Simulation summary

NaAlO2 [No. 194], temperature: 300, grain: 20 / r²SCAN / maximum directional lattice thermal conductivity at room temperature from the Boltzmann transport equation with r2SCAN 26.18 W/mK / isotope-pure κ_ph at room temperature, averaged over directions (BTE, r2SCAN) 21.87 W/mK / τ_4ph⁻¹/τ_tot⁻¹ for heat-carrying modes (r2SCAN-BTE, T = 300 K) 6.0 % / r2SCAN BTE mean free path Λ_50 at 50% thermal conductivity accumulation at room temperature 12.9 nm / r2SCAN phonon thermal conductivity in the a direction at room temperature from Boltzmann transport theory 26.18 W/mK / κ_lat,b (300 K, BTE, r2SCAN) 26.18 W/mK
SrHg2Sb2 [I41/amd], temperature: 300 / Boltzmann equation in PET-MAD, on a structure that the potential relaxed and DFT didn't / MLIP-BTE fraction of phonon thermal conductivity arising from intermode tunneling at room temperature 10.17 % / four-phonon scattering fraction for heat-carrying phonons at room temperature (BTE, MLIP) 25.7 % / phonon mean-free-path at a normalised accumulated thermal conductivity of 0.5 at room temperature (Peierls–Boltzmann equation, ML interatomic potential) 5.3 nm / aa component of the lattice thermal conductivity tensor at room temperature (phonon Boltzmann equation, ML interatomic potential) 1.22 W/mK / BTE-calculated LTC along the b axis at room temperature using a machine-learning force field (MLFF) 1.22 W/mK / phonon thermal conductivity along the c axis at room temperature from the BTE with an ML potential 0.37 W/mK
Fe2Al2SiB6 [No. 65], (0 2 1) slab / GGA-PBEsol / surface energy γ 1.65 J/m^2
TbNbO4 [I41/amd] / r²SCAN, at 300 K with vibrations / phonon-corrected volume V at room temperature from the r2SCAN meta-GGA 14.78 A^3/atom; vs lab value: TbNbO4 (C2/c): volume = 12.99 Å³/atom (296 K, diffraction)
Li2Pt2As [No. 15] / r²SCAN / average volume per atom 17.0 A^3/atom
LiAg2Sb [No. 139] / r²SCAN / electron-phonon resistivity at 300 K 30.9 micro-ohm cm
Sc2IrPt [P4/mmm] / r²SCAN / ΔH_f -1.21 eV/atom
CsLiGa2S2Br4 [No. 1] / HSE / theoretical energy band gap 4.34 eV
RbVCl6 [No. 15] / a fit to the RPA's screening (on r²SCAN's bands) / inverse screening length 1.22 Å⁻¹
CdZn3Se4 [No. 4] / r²SCAN+rVV10 / total magnetic moment per atom 0.00 μB per atom
WPtP [No. 62], (1 1 2) slab / GGA-PBEsol / surface energy γ 1.27 J/m^2
Ir2TeO6 [No. 136] / r²SCAN / density 9.78 g/cm3 / E_compound − E_competing phases 136 meV atom⁻¹ / E_coh 4.58 eV/atom / density of states at the Fermi level 0.36 per eV per atom